Simulation summary

monoclinic Mn2CrSbO6 in P2_1 by r²SCAN+U -> calculated energy gap 1.88 eV
Bi3SbS6 in P21/m by HSE -> calculated energy gap 1.85 eV
orthorhombic Cs2HfO2(O2) in Cmcm by HSE -> calculated energy gap 4.91 eV
monoclinic InAs3O6 in P2_1 by HSE -> calculated energy gap 4.12 eV
cubic BaTiO3 by HSE -> calculated energy gap 3.22 eV; vs experimental value: band gap 3.41 eV (thermal gap from high-temperature equilibrium conductivity (above 600 C), conductivity minimum vs PO2)
rhombohedral MgSc8In22TcS48 in R3 by HSE -> calculated energy gap 1.98 eV
orthorhombic MnPd4In in Cmcm by r²SCAN -> calculated energy gap 0.00 eV
monoclinic Zn7B36N36 in Cm by HSE -> calculated energy gap 0.00 eV
orthorhombic KSrSiTe3 in Cmce by HSE -> calculated energy gap 2.66 eV
rhombohedral BaCdOTe in R3m by HSE06+D3 -> calculated energy gap 2.59 eV
tetragonal Zn8P2SeS3Br2 in P-4 by HSE -> calculated energy gap 2.70 eV
monoclinic WMoO6 in Pc by r²SCAN -> calculated energy gap 2.30 eV
cubic Fe in Im-3m, spin-unpolarized by r²SCAN -> calculated energy gap 0.00 eV; vs experimental value: Fe (Im-3m): band gap 0 eV (a metal, no gap)
rhombohedral Ca15AgIn31GeO64 in R3m by HSE -> calculated energy gap 2.23 eV
orthorhombic AuTaS3 in Cmcm by HSE06 with spin-orbit coupling -> calculated energy gap 0.30 eV
CdPtO2(OH)2 in C2/m by HSE -> calculated energy gap 3.47 eV